Calculated properties

FeB-type HfSi (Pnma) was studied in MS-PBEl, where its mean atomic volume equals 16.9 Å^3/atom. Measurements on HfSi (Pnma) find a volume of 16.97 Å³/atom (diffraction). Within rVV10, triclinic C3H5N9 (P-1) ((001)-plane biaxial strain: +3%) is found to have a mean atomic volume of 10.0 Å^3/atom. In experiments on unstrained C3H5N9 (P-1), the volume is 9.92 Å³/atom (150 K, diffraction). Within r2SCAN, cubic Mn6FeInO2 (Fm-3m) ((001)-plane biaxial strain: -1.2%) is found to have a mean atomic volume of 13.6 Å^3/atom. Within r2SCAN, rhombohedral MgHg3S2Se2 (R3m) is found to have a mean atomic volume of 27.0 Å^3/atom. Within r2SCAN, tetragonal NpNi2Ge2 (P4/mmm) (+1.5% strain applied along the [001] axis) is found to have a mean atomic volume of 16.2 Å^3/atom. Within r2SCAN, rhombohedral InH3 (R-3c) (under 10 GPa) is found to have a mean atomic volume of 9.2 Å^3/atom. Within r2SCAN, Ru3CoAl4 (I4/mmm) (+1.5% biaxial strain in the (110) plane) is found to have a mean atomic volume of 13.1 Å^3/atom. PtZn2Ge (P63/mmc) (-3% biaxial strain in the (0001) plane) was studied in PET-OMat-S (machine-learned potential), where its mean atomic volume equals 15.8 Å^3/atom. Within r2SCAN, ZnGeO3 (Amm2) is found to have a mean atomic volume of 14.3 Å^3/atom. Within MACE-MPA-0 (machine-learned potential), monoclinic Cu2HgGa2S5 (Cm) is found to have a mean atomic volume of 20.7 Å^3/atom. rhombohedral Rh3Al3Si (R-3m) was studied in HSE06, where its mean atomic volume equals 14.3 Å^3/atom. ScNbBi (I4/mmm) was studied in PBEsol, where its mean atomic volume equals 21.6 Å^3/atom. Sc3Ti3Rh4In6 (Amm2) was studied in GAM, where its mean atomic volume equals 19.3 Å^3/atom. Within MACE-MPA-0 (machine-learned potential), hexagonal Ti3GaN2 (P6_3/mmc) is found to have a mean atomic volume of 11.9 Å^3/atom. Within SCAN+rVV10, cubic AlN (F-43m) is found to have a mean atomic volume of 10.4 Å^3/atom. Experiment gives AlN (P63mc) a volume of 10.43 Å³/atom (diffraction). Within CHGNet 0.3.0 (machine-learned potential), tetragonal Ti3MoRu3Co (P4mm) is found to have a mean atomic volume of 14.3 Å^3/atom. rhombohedral Nb3VCrN5 (R3m) was studied in r2SCAN, where its mean atomic volume equals 10.1 Å^3/atom. Within r2SCAN, cubic Ru21B6Sn2 (Fm-3m) is found to have a mean atomic volume of 12.5 Å^3/atom. Within CHGNet 0.3.0 (machine-learned potential), rhombohedral FeNi2Au (R-3m) ((0001)-plane biaxial strain: +1.5%) is found to have a mean atomic volume of 13.5 Å^3/atom. monoclinic SrCaPd2Al4Si2 (C2) ((100)-plane biaxial strain: -1.2%) was studied in PBEsol, where its mean atomic volume equals 18.4 Å^3/atom. tetragonal K2Ca2SbBi (P4mm) was studied in HSE06, where its mean atomic volume equals 40.2 Å^3/atom. orthorhombic Mg2Au2Ga (Immm) was studied in BLYP (remark: doubtful: it relaxed to a cell whose proportions differ from the given one's by over 8%), where its mean atomic volume equals 20.6 Å^3/atom. rhombohedral MnFeCo4Ga2 (R3m) was studied in PBEsol, where its mean atomic volume equals 11.2 Å^3/atom. beta-oxygen (O) was studied in LDA, where its mean atomic volume equals 15.1 Å^3/atom. tetragonal BaIrPb (P4/nmm) (under 4 GPa) was studied in optB86b-vdW, where its mean atomic volume equals 26.6 Å^3/atom. Within rev-vdW-DF2, monoclinic NbW3SSe7 (Cm) is found to have a mean atomic volume of 20.6 Å^3/atom. monoclinic W4BC (P2/c) ((100)-plane biaxial strain: -0.75%) was studied in r2SCAN, where its mean atomic volume equals 12.7 Å^3/atom. Within PBEsol, tetragonal HfTiSi (P4/nmm) is found to have a mean atomic volume of 17.2 Å^3/atom. Li9NS3 (Pm-3m) was studied in MACE-MPA-0+D3(BJ) (machine-learned potential), where its mean atomic volume equals 11.7 Å^3/atom. tetragonal Hf3Te2 (I4/mmm) was studied in r2SCAN+D3(BJ), where its mean atomic volume equals 24.6 Å^3/atom. Within PET-OMat-S (machine-learned potential), hexagonal Nb3ZrSi2Sn2 (P-6m2) is found to have a mean atomic volume of 20.1 Å^3/atom. Within PBEsol, tetragonal Ti8CoZn3 (P4/mmm) is found to have a mean atomic volume of 15.2 Å^3/atom.